DFT results

[r²SCAN+U+rVV10] YBiCoO6 (space group P-1): calculated direct gap Eg^dir = 1.29 eV
[DFT-HSE06] trigonal indium tungsten oxide In2WO6 (space group P321, No. 150): calculated direct gap Eg^dir = 4.24 eV
[DFT-HSE06] monoclinic scandium iridium oxide Sc2IrO5 (space group Cc, No. 9): calculated direct gap Eg^dir = 1.20 eV, density = 6.56 g/cm3
[DFT-HSE06] tetragonal LiSi2BN4 (space group I-4, No. 82): calculated direct gap Eg^dir = 4.53 eV
[DFT-HSE06] CaGeP2 (space group I-42d): calculated direct gap Eg^dir = 2.33 eV
[DFT-HSE06] Ag3NSeO3 (space group R3c): calculated direct gap Eg^dir = 2.23 eV, density = 6.14 g/cm3, energy above the convex hull of competing phases = 334 meV per atom
[DFT-HSE06] trigonal beryllium tantalum oxide BeTa2O6 (space group P321, No. 150): calculated direct gap Eg^dir = 5.08 eV
[r²SCAN+U] tetragonal Mn4SiO10 (space group P-421m, No. 113): calculated direct gap Eg^dir = 0.80 eV
[DFT-r2SCAN] monoclinic copper scandium oxide CuSc3O6 (space group C2/m, No. 12): calculated direct gap Eg^dir = 1.08 eV
[DFT-r2SCAN] monoclinic La2CuSiN4 (space group C2/m, No. 12): calculated direct gap Eg^dir = 0.82 eV
[r²SCANh] tetragonal Cr3O4 (chromium(II,III) oxide) (space group I41/amd, No. 141): calculated direct gap Eg^dir = 2.31 eV, density = 5.07 g/cm3, energy above the convex hull of competing phases = 69 meV per atom
[DFT-HSE06] orthorhombic AgF2 (silver(II) fluoride) (space group Cmce, No. 64): calculated direct gap Eg^dir = 2.74 eV; vs experiment: AgF2 (alpha-AgF2, Pbca): band gap 2.2 eV (ceramic, spectroscopic ellipsometry)
[DFT-HSE06] NaPbNdIrO6 (space group P21) (remark: 4f levels left out): calculated direct gap Eg^dir = 1.47 eV
[r²SCAN+U] cobalt ludwigite (Co3O2(BO3)): calculated direct gap Eg^dir = 1.73 eV
[DFT-HSE06] orthorhombic lithium beryllium nitride LiBe4N3 (space group Cmcm, No. 63): calculated direct gap Eg^dir = 5.11 eV
[DFT-HSE06] cubic strontium calcium sulfide SrCaS2 (space group Fd-3m, No. 227): calculated direct gap Eg^dir = 3.39 eV
[DFT-HSE06] orthorhombic potassium aluminum oxide KAl23O34 (space group Amm2, No. 38): calculated direct gap Eg^dir = 4.08 eV, density = 3.41 g/cm3, energy above the convex hull of competing phases = 63 meV per atom
[DFT-r2SCAN] orthorhombic silver zinc ruthenium oxide Ag2ZnRuO4 (space group Pmma, No. 51): calculated direct gap Eg^dir = 0.55 eV
[DFT-r2SCAN] Mg2ZrO4 (space group P4122): calculated direct gap Eg^dir = 5.19 eV
[DFT-HSE06] orthorhombic lanthanum copper titanium oxide La2CuTi2O8 (space group Cmmm, No. 65): calculated direct gap Eg^dir = 2.88 eV, density = 6.13 g/cm3, energy above the convex hull of competing phases = 148 meV per atom
[DFT-HSE06] CsCuMoS4 (space group I-4): calculated direct gap Eg^dir = 2.56 eV
[r²SCAN+rVV10] monoclinic cesium iron selenide CsFeSe2 (space group C2/m, No. 12): calculated direct gap Eg^dir = 1.37 eV
[DFT-HSE06] orthorhombic CaBe4CN2 (space group Amm2, No. 38): calculated direct gap Eg^dir = 2.38 eV
[DFT-HSE06] triclinic Zn3Be3Se4S2 (space group P1, No. 1): calculated direct gap Eg^dir = 3.87 eV